{"compound": "La₂GaAl₂Ge", "space_group": "P6̄m2", "method": "HSE06", "K0 [GPa]": 74}
{"compound": "CuAg2SnTe4", "space_group": "I-42m", "method": "SevenNet-l3i5 (machine-learned potential)", "K0 [GPa]": 38}
{"compound": "ordered Mg₀.₂Zn₀.₈Te", "space_group": "I4̄m2", "method": "PBEsol", "K0 [GPa]": 47}
{"compound": "SnGeSi₂O₈", "space_group": "Cmm2", "method": "HSE06", "K0 [GPa]": 264}
{"compound": "HfNb3Zn4", "space_group": "I4/mmm", "method": "PBEsol", "K0 [GPa]": 149}
{"compound": "SrYAl3Ga", "space_group": "R3m", "method": "PBEsol", "K0 [GPa]": 67}
{"compound": "MnFe2Co3", "space_group": "P4/mmm", "method": "PBEsol", "K0 [GPa]": 213}
{"compound": "Pb₂Fe₂OS₂F₂", "space_group": "I4/mmm", "method": "PET-OMat-S (machine-learned potential)", "K0 [GPa]": 72}
{"compound": "Ti₃IrCo₂", "space_group": "P4/mmm", "method": "PBEsol", "K0 [GPa]": 199}
{"compound": "AlIn₃AsBi₃", "space_group": "Pmm2", "method": "SevenNet-l3i5 (machine-learned potential)", "K0 [GPa]": 41}
{"compound": "In₂PbI₅Cl", "space_group": "P1", "method": "PBEsol", "K0 [GPa]": 11}
{"compound": "Sr₄H₃F₅", "space_group": "P4̄3m", "method": "PBEsol", "K0 [GPa]": 59}
{"compound": "CuAg₃", "space_group": "Pm3̄m", "method": "PBEsol", "K0 [GPa]": 128}
{"compound": "MgTa₂O₆", "space_group": "C2/m", "method": "PBEsol", "K0 [GPa]": 117, "lab value": "MgTa2O6 (P42/mnm): bulk modulus = 205.8 GPa (powder, high-pressure synchrotron X-ray diffraction)"}
{"compound": "HfV2PtS8", "space_group": "C2/m", "method": "r2SCAN", "K0 [GPa]": 49}
{"compound": "Zr₂Co₂NiIr", "space_group": "C2/m", "method": "PBEsol", "K0 [GPa]": 219}